Simulation summary

formula	space group	system	method	remark	result	measured
PbZnSSe	P3m1	+1.5% uniaxial strain along [1-100]	r2SCAN+D3(BJ)	-	electron band mass 0.13 mₑ	-
Mg2GePBr3	P4/mmm	-	DFT (LDA)	-	theoretical density 4.183 g/cm³; mean nearest-neighbour distance 2.671 Å; cell length a 5.402 Å; c 5.332 Å; mean distance d_avg of the 6 nearest atoms from the Ge site 2.689 Å	-
barium triselenide	P-42_1m	-	vdW-DF-cx	-	mean atomic volume 27.4 Å³/atom	volume 28.15 Å³/atom (diffraction)
FeSi-type RhSn	-	+1% strain along the [110] axis, no transverse cell relaxation	DFT-PBEsol	-	computed bandgap energy 0.00 eV	-
NbAg	Cmmm	-	DFT-PBE	doubtful: it includes the strain energy of another functional's geometry	E_form 0.26 eV atom⁻¹	-
Ga4PBi2Sb	I-42m	external pressure of 1.5 GPa	DFT-PBE	-	mean atomic volume 28.6 Å³/atom	-
trilithium nitride	P6/mmm	+2% biaxial strain parallel to (0001), zero out-of-plane strain	DFT-r2SCAN	-	static dielectric constant 10.6	unstrained Li3N (P6/mmm): static permittivity 10.5 (in the basal plane, infrared reflectivity)
Al3In2N5	R-3m	on the lattice of Sc3In2N5	DFT-PBE	-	C11 101.1 GPa; C12 160.2 GPa; C13 -1.85 GPa; C33 297.6 GPa; C44 44.49 GPa	-